Simulation summary

Crystal  Symmetry  Case  Method  Remark  Result  observed
monoclinic ordered GaP0.25As0.75(010)  Cm  d_slab = 8.0 Å  HSE06@PBE  -  computed E_gap 1.74 eV  GaP0.25As0.75 (alloy, F-43m): band gap 1.72 eV (film, photoluminescence)
Sn2GeSi  C2/m  (110) surface, 18.3 Å film, hydrogen-capped  PBE  -  z_max − z_min of the non-H nuclei in the slab 16.87 Å; minimum interatomic distance excluding H atoms 2.397 Å  -
W4Se7S  R3m  sheet, 1 layer  r2SCAN+D3(BJ)  -  cleavage energy Ecl 0.45 J m⁻²  -
InGaAl3As5  R3m  (11-20) surface, 6.2 Å film  HSE06  -  computed minimum direct band gap 1.048 eV  -
orthorhombic Co3Al2GeO8  Imm2  -  PBE  doubtful  N(E) within ~0.4 eV of EF 0.411 states/eV per atom; spin polarization around the Fermi energy -16.08 %  -
hexagonal In2SbI  P6_3mc  freestanding sheet, 1-layer  LDA  doubtful: it includes the strain energy of another functional's geometry  formation enthalpy -0.12 eV per atom  -
Ag (silver)  -  -  MACE-MPA-0 (machine-learned potential)  -  average volume per atom 18.0 Å^3/atom  volume 17.05 Å³/atom (293 K, diffraction)
IrO2  P42/mnm  (001) surface, 6.3 Å film  PET-OMat-S (machine-learned potential)  -  surface energy per unit area 2.17 J m⁻²  -